Calculated properties

lithium barium phosphide (LiBaP) (P6$_{3}$/mmc) was studied in r2SCAN+rVV10, where its band-gap shift per unit pressure equals -36.3 meV/GPa, its calculated ∂E$_{g}$/∂(ln V) equals 1.57 eV, its calculated slope of the minimum direct gap vs. ln(V/V$_{0}$) equals 0.94 eV and its incompressibility K equals 43.2 GPa. strontium gallium phosphide (SrGa$_{2}$P$_{2}$) (R$\bar{3}$m) was studied in DFT (r2SCAN), where its band-gap shift per unit pressure equals -53.0 meV/GPa, its calculated ∂E$_{g}$/∂(ln V) equals 3.53 eV, its calculated slope of the minimum direct gap vs. ln(V/V$_{0}$) equals -4.95 eV and its incompressibility K equals 66.7 GPa. Tl2Cu(CO3)2 (P21/c) was studied in DFT (r2SCAN), where its band-gap shift per unit pressure equals -20.3 meV/GPa, its calculated ∂E$_{g}$/∂(ln V) equals 0.54 eV, its calculated slope of the minimum direct gap vs. ln(V/V$_{0}$) equals 0.53 eV, its volume dependence of the magnetic moment, ∂ln m/∂ln V equals 0.00 and its incompressibility K equals 26.6 GPa. Within r2SCAN+rVV10, Ag$_{3}$(AsF$_{6}$)F$_{2}$ (C222) is found to have a band-gap shift per unit pressure of -142 meV/GPa, a calculated ∂E$_{g}$/∂(ln V) of 2.09 eV, a calculated slope of the minimum direct gap vs. ln(V/V$_{0}$) of 2.09 eV and an incompressibility K of 14.8 GPa. Within r2SCAN+U, magnesium vanadium oxide (MgVO$_{2}$) (R$\bar{3}$m) is found to have a band-gap shift per unit pressure of 34.2 meV/GPa, a calculated ∂E$_{g}$/∂(ln V) of -5.97 eV, a calculated slope of the minimum direct gap vs. ln(V/V$_{0}$) of -6.40 eV, a volume dependence of the magnetic moment, ∂ln m/∂ln V of 0.30 and an incompressibility K of 174 GPa. Within r2SCAN+rVV10, rubidium cerium telluride (RbCeTe$_{2}$) (R$\bar{3}$m) is found to have a band-gap shift per unit pressure of -13.1 meV/GPa, a calculated ∂E$_{g}$/∂(ln V) of 0.37 eV, a calculated slope of the minimum direct gap vs. ln(V/V$_{0}$) of 0.37 eV, a volume dependence of the magnetic moment, ∂ln m/∂ln V of 0.10 and an incompressibility K of 28.6 GPa. CaFeOSe (Pnma) was studied in DFT (r2SCAN), where its band-gap shift per unit pressure equals 0.8 meV/GPa, its calculated ∂E$_{g}$/∂(ln V) equals -0.05 eV, its calculated slope of the minimum direct gap vs. ln(V/V$_{0}$) equals 0.04 eV, its volume dependence of the magnetic moment, ∂ln m/∂ln V equals 0.13 and its incompressibility K equals 63.4 GPa. Within DFT (r2SCAN), cadmium aluminum oxide (CdAl$_{4}$O$_{7}$) (C2/c) is found to have a band-gap shift per unit pressure of 52.6 meV/GPa, a calculated ∂E$_{g}$/∂(ln V) of -7.33 eV, a calculated slope of the minimum direct gap vs. ln(V/V$_{0}$) of -7.33 eV and an incompressibility K of 140 GPa. barium magnesium tin oxide (BaMg$_{2}$Sn$_{2}$O$_{7}$) (I4/mmm) was studied in DFT (r2SCAN), where its band-gap shift per unit pressure equals 64.8 meV/GPa, its calculated ∂E$_{g}$/∂(ln V) equals -9.99 eV, its calculated slope of the minimum direct gap vs. ln(V/V$_{0}$) equals -10.2 eV and its incompressibility K equals 154 GPa. Experimentally, BeTe (F-43m) has a bulk modulus of 66.8 GPa. Within r2SCAN+rVV10, beryllium telluride (BeTe) (R$\bar{3}$m) is found to have a band-gap shift per unit pressure of -84.6 meV/GPa, a calculated ∂E$_{g}$/∂(ln V) of 1.89 eV, a calculated slope of the minimum direct gap vs. ln(V/V$_{0}$) of -0.92 eV and an incompressibility K of 22.4 GPa. calcium indium telluride (CaIn$_{2}$Te$_{4}$) (I422) was studied in r2SCAN+rVV10, where its band-gap shift per unit pressure equals -29.4 meV/GPa, its calculated ∂E$_{g}$/∂(ln V) equals 0.84 eV, its calculated slope of the minimum direct gap vs. ln(V/V$_{0}$) equals 0.18 eV and its incompressibility K equals 28.7 GPa. Within DFT (r2SCAN), strontium yttrium gallium sulfide (Sr$_{2}$YGaS$_{5}$) (Cmc2$_{1}$) is found to have a band-gap shift per unit pressure of -13.2 meV/GPa, a calculated ∂E$_{g}$/∂(ln V) of 0.63 eV, a calculated slope of the minimum direct gap vs. ln(V/V$_{0}$) of 0.63 eV and an incompressibility K of 47.9 GPa. Within r2SCAN+rVV10, strontium phosphide (SrP) (P$\bar{6}$2m) is found to have a band-gap shift per unit pressure of 11.7 meV/GPa, a calculated ∂E$_{g}$/∂(ln V) of -0.58 eV and an incompressibility K of 49.7 GPa. Within r2SCAN+U, V$_{2}$P$_{2}$O$_{7}$ (C2/m) is found to have a band-gap shift per unit pressure of 1.4 meV/GPa, a calculated ∂E$_{g}$/∂(ln V) of -0.19 eV, a calculated slope of the minimum direct gap vs. ln(V/V$_{0}$) of -0.22 eV, a volume dependence of the magnetic moment, ∂ln m/∂ln V of 0.09 and an incompressibility K of 133 GPa. When Cu3N (Pm-3m) is measured, the bulk modulus is 114 GPa (powder, synchrotron X-ray diffraction in a diamond anvil cell). cubic Cu$_{3}$N was studied in DFT (r2SCAN), where its band-gap shift per unit pressure equals -26.9 meV/GPa, its calculated ∂E$_{g}$/∂(ln V) equals 3.47 eV, its calculated slope of the minimum direct gap vs. ln(V/V$_{0}$) equals 3.15 eV and its incompressibility K equals 129 GPa. Within DFT (r2SCAN), Sr11Ru4O24 (I41/a) is found to have a band-gap shift per unit pressure of -2.0 meV/GPa, a calculated ∂E$_{g}$/∂(ln V) of 0.21 eV, a calculated slope of the minimum direct gap vs. ln(V/V$_{0}$) of 0.12 eV, a volume dependence of the magnetic moment, ∂ln m/∂ln V of 0.22 and an incompressibility K of 101 GPa. When TlBF4 (Pnma) is measured, the bulk modulus is 16.8 GPa. TlBF4 (Pnma) was studied in DFT (r2SCAN), where its band-gap shift per unit pressure equals -77.9 meV/GPa, its calculated ∂E$_{g}$/∂(ln V) equals 1.70 eV, its calculated slope of the minimum direct gap vs. ln(V/V$_{0}$) equals 2.00 eV and its incompressibility K equals 21.8 GPa. botallackite (Cu$_{2}$(OH)$_{3}$Cl) was studied in r2SCAN+rVV10, where its band-gap shift per unit pressure equals 24.7 meV/GPa, its calculated ∂E$_{g}$/∂(ln V) equals -1.16 eV, its calculated slope of the minimum direct gap vs. ln(V/V$_{0}$) equals -0.26 eV, its volume dependence of the magnetic moment, ∂ln m/∂ln V equals -0.04 and its incompressibility K equals 47.2 GPa. Ni(N$_{2}$H$_{5}$)$_{2}$(SO$_{4}$)$_{2}$ (P$\bar{1}$) was studied in r2SCAN+U+rVV10, where its band-gap shift per unit pressure equals -16.1 meV/GPa, its calculated ∂E$_{g}$/∂(ln V) equals 0.80 eV, its calculated slope of the minimum direct gap vs. ln(V/V$_{0}$) equals 0.69 eV, its volume dependence of the magnetic moment, ∂ln m/∂ln V equals 0.00 and its incompressibility K equals 49.5 GPa. As measured, ZnO (P63mc) has a bulk modulus of 139.4 GPa (adiabatic). As measured, ZnO (wurtzite, P63mc) has a pressure slope of the gap of 24.7 meV/GPa (6 K, A valence band). zinc oxide (ZnO) (R3m) was studied in DFT (r2SCAN), where its band-gap shift per unit pressure equals 9.8 meV/GPa, its calculated ∂E$_{g}$/∂(ln V) equals -1.47 eV, its calculated slope of the minimum direct gap vs. ln(V/V$_{0}$) equals -1.47 eV and its incompressibility K equals 150 GPa. LiCaSb (Pnma) was studied in DFT (r2SCAN), where its band-gap shift per unit pressure equals -92.2 meV/GPa, its calculated ∂E$_{g}$/∂(ln V) equals 3.39 eV, its calculated slope of the minimum direct gap vs. ln(V/V$_{0}$) equals 3.39 eV and its incompressibility K equals 36.7 GPa. Within r2SCAN+rVV10, C15H11AgCl3N5O3 (P-1) is found to have a band-gap shift per unit pressure of -15.5 meV/GPa, a calculated ∂E$_{g}$/∂(ln V) of 0.25 eV, a calculated slope of the minimum direct gap vs. ln(V/V$_{0}$) of 0.22 eV and an incompressibility K of 15.9 GPa. CaAgSF (P4/nmm) was studied in DFT (r2SCAN), where its band-gap shift per unit pressure equals 34.4 meV/GPa, its calculated ∂E$_{g}$/∂(ln V) equals -2.46 eV, its calculated slope of the minimum direct gap vs. ln(V/V$_{0}$) equals -2.46 eV and its incompressibility K equals 71.6 GPa. Within r2SCAN+rVV10, K4TlI5 (I4/m) is found to have a band-gap shift per unit pressure of -81.3 meV/GPa, a calculated ∂E$_{g}$/∂(ln V) of 1.21 eV, a calculated slope of the minimum direct gap vs. ln(V/V$_{0}$) of 1.17 eV and an incompressibility K of 14.9 GPa. Within r2SCAN+rVV10, CH3N4NaO2 (P21/c) is found to have a band-gap shift per unit pressure of -13.1 meV/GPa, a calculated ∂E$_{g}$/∂(ln V) of 0.35 eV, a calculated slope of the minimum direct gap vs. ln(V/V$_{0}$) of 0.39 eV and an incompressibility K of 26.9 GPa. Within DFT (r2SCAN), strontium vanadium oxide (SrV$_{2}$O$_{6}$) (C222) is found to have a band-gap shift per unit pressure of -21.1 meV/GPa, a calculated ∂E$_{g}$/∂(ln V) of 1.26 eV, a calculated slope of the minimum direct gap vs. ln(V/V$_{0}$) of 1.16 eV and an incompressibility K of 59.5 GPa. Within r2SCAN+U, MgFeCrO4 (P4122) is found to have a band-gap shift per unit pressure of -2.2 meV/GPa, a calculated ∂E$_{g}$/∂(ln V) of 0.43 eV, a calculated slope of the minimum direct gap vs. ln(V/V$_{0}$) of -0.04 eV, a volume dependence of the magnetic moment, ∂ln m/∂ln V of 0.19 and an incompressibility K of 192 GPa. Within r2SCAN+rVV10, C$_{11}$H$_{11}$FO$_{2}$ (P2$_{1}$) is found to have a band-gap shift per unit pressure of -76.3 meV/GPa, a calculated ∂E$_{g}$/∂(ln V) of 0.95 eV, a calculated slope of the minimum direct gap vs. ln(V/V$_{0}$) of 0.46 eV and an incompressibility K of 12.5 GPa. copper sulfide (Cu$_{2}$S) (R$\bar{3}$m) was studied in DFT (r2SCAN), where its band-gap shift per unit pressure equals -230 meV/GPa, its calculated ∂E$_{g}$/∂(ln V) equals 4.12 eV, its calculated slope of the minimum direct gap vs. ln(V/V$_{0}$) equals 3.67 eV and its incompressibility K equals 17.9 GPa. SrAgP2O7 (P21/c) was studied in DFT (r2SCAN), where its band-gap shift per unit pressure equals 6.5 meV/GPa, its calculated ∂E$_{g}$/∂(ln V) equals -0.40 eV, its calculated slope of the minimum direct gap vs. ln(V/V$_{0}$) equals -0.46 eV, its volume dependence of the magnetic moment, ∂ln m/∂ln V equals -0.01 and its incompressibility K equals 61.5 GPa. lead hafnium fluoride (PbHfF$_{6}$) (Cmme) was studied in DFT (r2SCAN), where its band-gap shift per unit pressure equals 52.8 meV/GPa, its calculated ∂E$_{g}$/∂(ln V) equals -3.99 eV, its calculated slope of the minimum direct gap vs. ln(V/V$_{0}$) equals -3.99 eV and its incompressibility K equals 75.6 GPa. Within r2SCAN+rVV10, C$_{8}$H$_{8}$O$_{4}$F$_{2}$ (P$\bar{1}$) is found to have a band-gap shift per unit pressure of -54.6 meV/GPa, a calculated ∂E$_{g}$/∂(ln V) of 0.86 eV, a calculated slope of the minimum direct gap vs. ln(V/V$_{0}$) of 0.75 eV and an incompressibility K of 15.8 GPa.